r2SCAN meta-GGA run on monoclinic TaTi3Al8 [Cm] finished: mean atomic volume = 15.7 A^3/atom
PET-MAD-S 1.6 (machine-learned potential) run on tetragonal Cs2HfClBr5 [I4mm] finished: incompressibility = 12 GPa
r2SCAN meta-GGA run on trigonal Ag3AlGa2S6 [P31c] finished: ΔE_f = -0.61 eV/atom
DFT (PBEsol) run on trigonal LaHfPO6 [P312] finished: mean atomic volume = 12.5 A^3/atom
DD-PBE0 run on orthorhombic magnesium orthovanadate [Cmce] finished: calculated direct gap E_g,dir = 5.814 eV [measured: optical gap = 3.85 eV (fundamental absorption boundary, optical absorption)]
r2SCAN meta-GGA run on triclinic Co8P8Te5Se3 [P1], -3% (001) biaxial strain finished: mean atomic volume = 15.3 A^3/atom
HSE06 hybrid DFT run on L21 InMnAu2 finished: electronic density of states near the Fermi level (within about 0.2 eV) = 0.262 states/eV per atom, spin polarisation near the Fermi level = -25.21 %, max. atomic spin moment m_s = 4.335 μB
MACE-MPA-0 (machine-learned potential) run on orthorhombic ScPt2Pb [Cmcm] finished: ΔE_f = -0.78 eV/atom
DFT (PBEsol) run on tetragonal Y5CoAu4 [P4/mmm] finished: magnetization M = 0.07 μB/atom
DFT (PBEsol) run on Zr3PtNiCuAl3 [P-6] finished: mean atomic volume = 16.4 A^3/atom
HSE06 hybrid DFT run on scheelite-type BaMoO4 [I41/a] finished: calculated bandgap energy = 5.71 eV [measured: band gap = 4.43 eV (Urbach fit of absorption edge)]
r2SCAN meta-GGA run on Ga4AlSb5 [Cm], +0.8% biaxial strain in the (11-20) plane finished: longest Ga–neighbour distance in the first coordination sphere = 2.677 angstrom, out-of-plane strain normal to (11-20) = -0.428 %